Computed values

Formula, Space group, System, Functional, Remark, Result, lab value
LaAu₆Si₂, "P4/mmm, no. 123", "neutral silicon vacancy, 36-atom cell, from the pure elements", BEEF-vdW, doubtful: it includes the strain energy of another functional's geometry, defect formation enthalpy ΔH_f 0.67 eV, -
Ba₂Se₃, "I4₁md, no. 109", "(110) surface, 12.8 Å film", HISS+SOC, -, calculated direct band gap 2.373 eV, -
TaIr₂, "I4₁/amd, no. 141", "(101) surface, 7.7 Å film", r2SCAN, -, average nearest-neighbor distance ⟨d_NN⟩ 2.613 Å; film thickness (nucleus to nucleus) 6.703 Å; shortest interatomic distance 2.527 Å, -
MgPb₃Sn₂Te₆, "P-1, no. 2", "neutral lead vacancy (site 2 of 2), 36-atom cell", r2SCAN, -, mean outward relaxation of the nearest neighbours around the defect 0.048 Å; max. displacement of host atoms 0.175 Å, -
Ca₃GaO, "Pm-3m, no. 221", "gallium-site lead, 1 in 7", PBEsol, -, density of states within about 0.4 eV of the Fermi energy 0.543 states/eV per atom, -
Te₂SeSO₈, "Cm, no. 8", -, r2SCAN, -, ρ 4.490 g cm⁻³; average nearest-neighbor distance ⟨d_NN⟩ 1.718 Å; lattice parameter a 13.03 Å; b 6.660 Å; c 4.435 Å; cell angle beta (conventional cell) 108.2 °, -
L12 ZrPt₃, -, -, PBEsol, -, atomic volume 16.0 Å3/atom, volume 15.88 Å³/atom (diffraction)
VZrS₂Se₂, "P-3m1, no. 164", -, HSE03, -, maximum site-projected spin moment 1.364 μB, -
Hf₆TiN₇, "R-3, no. 148", "neutral titanium antisite on the hafnium site, 28-atom cell", mBEEF, -, density of states within about 0.4 eV of the Fermi energy 0.351 states/eV per atom, -
La₂Fe₂P₂N, "C2/m, no. 12", -, rMS-RPBEl, -, density of states within about 0.2 eV of the Fermi energy 0.694 states/eV per atom, -
Cd₃S₂Se, "P6₃mc, no. 186", "neutral selenium vacancy, 36-atom cell", RS-DDH, -, calculated largest gap near E_F 1.878 eV; calculated energy gap between occupied and unoccupied states 1.878 eV, -
ZnAlPS, "R3m, no. 160", "(11-20) surface, 9.6 Å film", HISS, -, calculated energy band gap 2.87 eV, -
YPd₅Al₂, "Fmmm, no. 69", "aluminum-site tin, 1 in 8", HSE06, -, ΔE_sub 1.35 eV, -
Ag2In2GeO6, C2/m, -, r2SCAN, -, hole conductivity effective mass (directional harmonic mean) 1.694 m_e, -
fergusonite gadolinium orthotantalate, "C2/c, no. 15", -, PBEsol, -, calculated energy band gap 3.45 eV, -
HfTiTe₄, "Imma, no. 74", "(110) surface, 5.5 Å film", HSE06, -, calculated energy band gap 0.91 eV, -
Zr₂AuAg, "I4/mmm, no. 139", "(100) surface, 8.5 Å film", PBEsol, doubtful, density of states within about 0.2 eV of the Fermi energy 1.347 states/eV per atom, -
TiMo₄S₈Se₂, -, "neutral selenium antisite on the molybdenum site (site 3 of 4) in a sheet, 30-atom cell, from the pure elements", PBEsol, -, defect formation enthalpy ΔH_f 5.91 eV, -
Si2GeSn, R3m, "neutral Ge vacancy (site 1 of 2), 32-atom cell, from the pure elements", PBEsol, -, defect formation enthalpy ΔH_f 1.54 eV, -
ScInO, "R-3m, no. 166", "(11-20) surface, 10.3 Å film", r2SCAN, -, average nearest-neighbor distance ⟨d_NN⟩ 2.357 Å; film thickness (nucleus to nucleus) 8.671 Å; shortest interatomic distance 1.996 Å, -
Ca₆HfS₈, "Fm-3m, no. 225", -, HSE06, -, atomic volume 24.1 Å3/atom, -
uranic oxide, "P2₁2₁2₁, no. 19", "(100) surface, 10.4 Å film", PBEsol, -, calculated energy band gap 1.72 eV, bulk UO3 (phase not stated): band gap 2.3 eV
Rb3NaW2O8, P-3m1, "Ta substituting for W, 1 in 6", r2SCAN, -, lattice parameter a 6.158 Å; c 7.930 Å; average nearest-neighbor distance at the 4-coordinate dopant site 1.851 Å; relative change in volume per atom 0.644 %, -
K₂V₂H₃FCl₄, "Fmmm, no. 69", -, r2SCAN, -, net magnetization 0.33 μB/atom, -